We ran GW (G₀W₀@HSE06) on chalcopyrite CuBS$_2$ (+2% (110) biaxial strain) and found that its theoretical lowest direct bandgap is 2.887 eV. Experimentally, CuBS2 (I-42d) has an optical gap of 3.61 eV (at an unstated temperature, by diffuse reflectance, on a powder). We ran HSE06 on NbTaV intermetallic (space group Imma, #74) and found that its mean density of states in a window of roughly ±0.4 eV centred on E$_F$ is 0.910 states/eV per atom, its highest zone-center phonon frequency of the computed cell is 316.2 1/cm and its alloy formation enthalpy from the Fd$\bar{3}$m parent compounds NbV$_2$ and NbTa$_2$ is 5.845 meV/atom. We ran r2SCAN on Cu2ZnHfS4 (space group I-42m) and found that its theoretical energy band gap is 1.47 eV. We ran MS0 on B$_2$NSb (space group R3m, #160) and found that its mean density of states in a window of roughly ±0.2 eV centred on E$_F$ is 0.128 states/eV per atom. We ran PBEsol on tetragonal zircon BiVO$_4$ and found that its cell volume per atom is 14.2 A^3/atom. Measurements on BiVO4 (I41/amd) find a volume of 14.63 Å³/atom (diffraction). When 1T-HfSe$_2$ (space group P$\bar{3}$m1, #164) (under +1.5% shear between [1$\bar{1}$00] and [0001]) is calculated with rVV10, the ΔE vs. the undeformed cell is 0.195 meV/atom and the τ$_{shear}$ is 0.158 GPa. We ran HSE06 on InB$_3$N$_3$P (space group R3m, #160) (remark: without LO-TO splitting) and found that its highest Γ-point phonon frequency is 1258 1/cm. We ran Stillinger-Weber (force field) on HgZn$_2$CdSSe$_3$ (space group Cm, #8) (+0.75% (001) biaxial strain) (remark: without LO-TO splitting) and found that its highest Γ-point phonon frequency is 416 1/cm. When NaAuICl (space group R3m) is calculated with HSE06, the theoretical energy band gap is 3.65 eV. We ran HSE06 on SrNiZn$_2$ intermetallic (space group R3m, #160) and found that its lowest zone-center optical phonon frequency (negative if imaginary) is 64.41 1/cm. We ran PBEsol on NiAs-type MgSe and found that its lowest zone-center optical phonon frequency (negative if imaginary) is 125.9 1/cm, its orientation-averaged phonon thermal conductivity at 300 K is 5.025 W/m·K, its lattice thermal conductivity perpendicular to the c axis at 300 K is 4.363 W/m·K, its κ$_L$ along the c axis at 300 K is 6.349 W/m·K and its average κ$_L$ at 300 K (isotopically pure) is 5.183 W/m·K. When sodium silver sulfide (NaAgS) (space group P6$_3$/mmc, #194) is calculated with HSE06, the E$_f$ is -0.65 eV per atom. When N$_2$Se$_3$O (space group Cc, #9) is calculated with r2SCAN+rVV10 (remark: doubtful), the conduction-band effective mass is 2.85 m_e. We ran AM05 on RuCuGa$_2$ intermetallic (space group P4/mmm, #123) (constrained to the RuIrGa$_2$ lattice) and found that its mean density of states in a window of roughly ±0.2 eV centred on E$_F$ is 0.475 states/eV per atom and its Fermi velocity averaged over the Fermi surface is 5.551 10⁵ m/s. We ran HSE06 on BaAuSn (space group P63/mmc) (-0.75% biaxial strain in the (11-20) plane) and found that its mean density of states in a window of roughly ±0.2 eV centred on E$_F$ is 0.854 states/eV per atom, its ΔE vs. the undeformed cell is 0.371 meV/atom and its direction-averaged in-plane stress σ$_{ip}$ (positive for tension) is -0.213 GPa. We ran r2SCAN on Pt2Mo-type VNi$_2$ (space group Immm, #71) and found that its electron-phonon coupling constant λ is 0.385 and its electron mean free path (EMFP) at 300 K is 5.675 nm. When Mg$_2$CdPd$_3$Zn$_2$ intermetallic (space group Immm, #71) is calculated with r2SCAN+rVV10, the E$_f$ is -0.51 eV per atom. When RhAu$_2$Zn$_4$ intermetallic (space group I4/mmm, #139) is calculated with PET-OMat-S (machine-learned potential), the E$_f$ is -0.31 eV per atom. We ran HSE06 on Ba$_2$OTe (space group P4/nmm, #129) (under +4.5% shear between [001] and [100]) and found that its theoretical energy band gap is 2.63 eV. In experiments on unstrained Ba2OTe (P4/nmm), the optical gap is 3.0 eV (approximate value). When W$_3$Ta intermetallic (space group Pmm2, #25) is calculated with EAM (force field) (remark: without LO-TO splitting), the highest Γ-point phonon frequency is 272 1/cm. We ran MS1 on CuAu-ordered InCuS$_2$ (constrained to the YCuS$_2$ lattice) and found that its mean density of states in a window of roughly ±0.4 eV centred on E$_F$ is 0.489 states/eV per atom. We ran r2SCAN+D3(BJ) on In$_2$PAs (space group R3m, #160) (+1% (0001) biaxial strain) and found that its theoretical lowest direct bandgap is 0.400 eV. We ran r2SCAN on Cd4Zn2Se5Te (space group P3m1) (at 0.5 GPa) and found that its lattice parameter a is 4.247 Å, its cell parameter along the c axis is 21.14 Å, its volumetric mass density is 5.547 g cm⁻³ and its average distance from each atom to its closest neighbor is 2.587 Å. When barium gold indium oxide (Ba$_2$AuInO$_4$) (space group P4/mmm, #123) is calculated with r2SCAN, the optical transition energy (median) is 7.210 eV. When barium oxide (BaO) (space group P6$_3$/mmc, #194) is calculated with HSE06 (remark: doubtful: it includes the strain energy of another functional's geometry), the E$_f$ is -2.54 eV per atom. Measurements on BaO (cubic, Fm-3m) find a formation enthalpy of -558.1 kJ/mol, or -2.892 eV/atom (293 K). When SrIrZn$_2$ intermetallic (space group R3m, #160) is calculated with LDA (VWN), the mean density of states in a window of roughly ±0.2 eV centred on E$_F$ is 0.487 states/eV per atom and the Fermi velocity averaged over the Fermi surface is 4.316 10⁵ m/s. When Li3TaSSe3 (space group R3m) is calculated with HSE06, the theoretical energy band gap is 3.67 eV. We ran r2SCAN on francium potassium bromide (FrK$_4$Br$_5$) (space group Immm, #71) (+2.4% strain applied along the [010] axis) and found that its lowest zone-center optical phonon frequency (negative if imaginary) is 25.74 1/cm, its mean electronic dielectric constant ε$_∞$ is 2.444 and its direction-averaged n(0) is 1.563. When zinc tantalum nitride (ZnTaN$_2$) (space group I4$_1$/amd, #141) is calculated with PBEsol, the bulk modulus is 269 GPa. When titanium gold nickel boride (Ti$_2$Au$_4$Ni$_2$B) (space group I4/mmm, #139) is calculated with PBEsol (remark: without LO-TO splitting), the highest Γ-point phonon frequency is 639 1/cm. We ran HISS on BaPtAu$_4$ intermetallic (space group Cmmm, #65) (under an applied pressure of 4 GPa) and found that its lowest zone-center optical phonon frequency (negative if imaginary) is 47.50 1/cm. We ran PBEsol on zirconium titanium molybdenum silicide (ZrTiMo$_2$Si$_4$) (space group Pm, #6) (remark: without LO-TO splitting) and found that its highest Γ-point phonon frequency is 454 1/cm.